According to DFT (PBEsol), RuNi [R-3m] has a D_calc of 10.97 g/cm³, an average distance from each atom to its closest neighbor of 2.514 Å, a cell length a of 2.607 Å, a c-axis lattice parameter of 24.67 Å and a Ni-site bond length averaged over the 12 nearest neighbours of 2.560 Å. According to DFT-LDA, bismuth gallium tantalum selenide (BiGaTa₂Se₈) [P2, monoclinic] (remark: doubtful: it includes the strain energy of another functional's geometry) has a ΔEf of -0.5 eV/atom. According to DFT (PBE), Ge1 N8 Si2 Sn3 [Pm, monoclinic] ((010) biaxial strain, ε = -1.6%) has a V/N of 14 Å³/atom. At the DFT (PBEsol) level, cobalt nickel silicide (CoNi₄Si₁₀) [Immm, orthorhombic] ((010) biaxial strain, ε = +1%) shows a V/N of 13 Å³/atom. At the r2SCAN meta-GGA level, ordered GaTe₀.₅Se₀.₅ [R3m, rhombohedral] shows an average electron effective mass of 0.12 m_0. At the rev-vdW-DF2 level, indium nitride (InN) [P6₃/mmc, hexagonal] shows a V/N of 14 Å³/atom. As measured, InN (P63mc) has a volume of 15.39 Å³/atom (diffraction). According to DFT (PBE), Mg3ZnSe4 [P-43m] has a static dielectric constant ε0 of 8. At the DFT (PBEsol) level, KZnLaH6 [P3m1] shows a ΔEf of -0.3 eV/atom. According to GFN1-xTB (tight binding), molybdenum rhenium sulfide (Mo₃ReS₈) [Pmm2, orthorhombic] (under uniaxial strain of +0.5% in the [001] direction) (remark: doubtful: it relaxed to a cell whose proportions differ from the given one's by over 8%) has a V/N of 18 Å³/atom. At the vdW-DF-C09 level, ordered W₀.₅Mo₀.₅Se₂ [P6̄m2, hexagonal] ((0001) biaxial strain, ε = +4.5%) shows a V/N of 22 Å³/atom. At the PBE+U level, Ge5 Ni3 O14 Rb2 [P1̄, triclinic] shows a cell length a of 6.065 Å, a length of lattice vector b of 7.142 Å and a c-axis lattice parameter of 7.834 Å. According to HSE06@PBE, indium gallium nitride (InGa₂N₃) [P3m1, trigonal] ((0001) biaxial strain, ε = +1%) has a calculated lowest direct bandgap of 1.398 eV. At the DFT (PBEsol) level, magnesium hafnium titanium oxide (MgHfTiO₅) [Amm2, orthorhombic] shows a ΔEf of -3.2 eV/atom. According to WC, AgPO3 [R3m] has a harmonic average of the effective mass of holes over crystal directions of 2.845 m_0. According to DFT-LDA, B1 YSb (remark: without LO-TO splitting) has a highest phonon wavenumber at q = 0 (without LO–TO splitting) of 174 cm-1. According to PBE+D3, ordered In₀.₇₅Ga₀.₂₅As [P4̄3m, cubic] (under uniaxial strain of +1.6% in the [111] direction) has an energy difference ΔE with respect to the unstrained lattice of 1.716 meV per atom and a σ_uniaxial (tensile > 0) of 1.420 GPa. At the DFT (PBEsol) level, Li4CaMgSi2 [R3m] shows a DOS within ~0.2 eV of EF of 0.162 states/eV per atom. At the GW (G0W0 from PBEsol) level, Ba2SnTiO6 [R-3m] (on the lattice of Pb2SnTiO6) shows a calculated E_gap of 4.5 eV. At the DFT (PBEsol) level, a 2D sheet of platinum telluride (PtTe₂) shows a calculated lowest direct bandgap of 1.055 eV. At the DFT (PBEsol) level, Ge3 O9 Sn2 Zr1 [Cmmm, orthorhombic] shows a ΔEf of -1.5 eV/atom. According to AM05, ZrSiC2 [R3m] has a ΔEf of 0.1 eV/atom. At the DFT (PBE) level, cesium oxide (CsO) [Immm, orthorhombic] (1 GPa) (remark: without LO-TO splitting) shows a highest phonon wavenumber at q = 0 (without LO–TO splitting) of 798 cm-1. As measured, CsO (Immm) at ambient pressure has a highest zone-centre phonon of 742.5 cm⁻¹ (powder, Raman). According to DFT (PBEsol), Lu2 O2 Se1 [P3̄m1, trigonal] has a D_calc of 9.800 g/cm³, an average distance from each atom to its closest neighbor of 2.336 Å, a cell length a of 3.694 Å, a c-axis lattice parameter of 6.607 Å and a Lu-site bond length averaged over the 4 nearest neighbours of 2.201 Å. When Lu2 O2 Se1 (P-3m1) is measured, a = 3.741 Å (single crystal, 100 K, single-crystal X-ray diffraction). According to PET-MAD-S 1.6 (machine-learned potential), gallium aluminum arsenide (GaAl₂As₃) [I4̄m2, tetragonal] (under uniaxial strain of -1% in the [001] direction) has a V/N of 23 Å³/atom.